Calculated properties

Calculations on the (1 1 0) surface of full-Heusler AlRu2Ti (17.0 Å thin film) with DFT-LDA yield an electron work function of 4.9 eV.
With DFT (PBE), we obtain for a 2D form of 1T-titanium diselenide (2-layer-thick film) an electron work function of 5.3 eV.
Calculations on the (10-10) surface of Sn2CuCo [P-3m1] (10.3 Å thin film) with DFT (PBEsol) yield an electron work function of 4.3 eV.
With DFT (PBE), we obtain for the (010) surface of TaWGe2Si2 [Amm2] (7.0 Å film) an electron work function of 4.3 eV.
With DFT (PBE), we obtain for a 2D form of black arsenic (5-layer-thick film) an electron work function of 4.2 eV. Experiment gives As (R-3m) a work function of 4.8 eV.
With DFT (PBEsol), we obtain for the (11-20) surface of W2CSi [P-6m2] (7.4 Å film) an electron work function of 4.5 eV.
Calculations on the (1 1 0) surface of CuPt2Co [Pmmm] (8.6 Å thin film) with r2SCAN meta-GGA yield an electron work function of 5.1 eV.
Calculations on the (1 1 0) surface of NbTaC2 [P4/mmm] (4.4 Å thin film) with r2SCAN meta-GGA yield an electron work function of 3.3 eV.
With DFT (PBE), we obtain for the (1 1 1) surface of fcc palladium (9.1 Å thin film) an electron work function of 5.3 eV. As measured, it has a work function of 5.55 eV ((111) face).
With PW91, we obtain for a 2D form of vanadium disulfide [P-3m1] (2-layer-thick film) an electron work function of 5.4 eV.
Calculations on the (11-20) surface of CuZn [R-3m] (5.2 Å film) with DFT-LDA yield an electron work function of 4.6 eV.
With DFT (PBE), we obtain for the (10-10) surface of Ti2Zr [P6/mmm] (12.1 Å thin film) an electron work function of 3.5 eV.
With DFT (PBEsol), we obtain for a 2D form of W2Te3S (remark: doubtful) an electron work function of 4.6 eV.
With DFT-LDA, we obtain for the (11-20) surface of TiMoNH [R3m] (7.4 Å film) an electron work function of 3.9 eV.
With DFT-LDA, we obtain for the (1 0 0) surface of TiZrSi2 [Pmn2_1] (7.4 Å thin film) an electron work function of 4.0 eV.
Calculations on a (0001)-cut slab of potassium (thickness t ≈ 8 Å) with PBE+SOC yield an electron work function of 2.4 eV.
Calculations on the (0 1 0) surface of Mo2W [C2/m] (4.4 Å thin film) with DFT (PBEsol) yield an electron work function of 4.5 eV.
With DFT (PBE), we obtain for the (11-20) surface of Al2GaCaAs [P3m1] (6.3 Å thin film) an electron work function of 4.0 eV.
With DFT (PBEsol), we obtain for the (11-20) surface of Ge2SiC [R3m] (5.3 Å thin film) an electron work function of 4.8 eV.
With DFT-LDA, we obtain for the (100) surface of PdZnAl4 [I422] (6.2 Å film) an electron work function of 4.6 eV.
Calculations on the (1 1 0) surface of Zr2CN [P4/mmm] (4.6 Å thin film) with r2SCAN meta-GGA yield an electron work function of 2.3 eV.
With DFT (PBEsol), we obtain for the (1 1 0) surface of C11b AlCr2 (10.3 Å thin film) (remark: doubtful) an electron work function of 5.0 eV.
With DFT (PBE), we obtain for the (11-20) surface of TaScC2 [R-3m] (7.9 Å thin film) an electron work function of 3.9 eV.
With r2SCAN meta-GGA, we obtain for the (10-10) surface of AlW2N [P6_3/mmc] (7.4 Å thin film) an electron work function of 4.2 eV.
Calculations on the (11-20) surface of TaFeN2 [P-6m2] (7.4 Å thin film) with DFT (PBE) yield an electron work function of 4.2 eV.
With DFT (PBE), we obtain for the (110) surface of HfPd2 [I4/mmm] (7.3 Å film) an electron work function of 4.3 eV.
With r2SCAN meta-GGA, we obtain for the (110) surface of α-MoSi2 [I4/mmm] (11.3 Å film) an electron work function of 4.1 eV. As measured, MoSi2 (I4/mmm) has a work function of 4.73 eV.
Calculations on the (0 1 0) surface of CuBaF4 [Cmc2_1] (21.4 Å thin film) with DFT (PBEsol) yield an electron work function of 5.9 eV.
Calculations on the (1 0 0) surface of epsilon-SnAg3 (9.5 Å thin film) with PBE+D3 yield an electron work function of 4.4 eV.
Calculations on the (1 1 0) surface of Au4Cr [I4/m] (13.8 Å thin film) with DFT (PBE) yield an electron work function of 4.9 eV.
Calculations on the (1 0 0) surface of BiZnK [P4/nmm] (11.8 Å thin film) with DFT-LDA yield an electron work function of 3.3 eV.
Calculations on a neutral Va_{Y} center in a sheet of Y2Te2S (calculated in a cell of 35 atoms) with DFT (PBE) (remark: doubtful) yield an electron work function of 5.6 eV.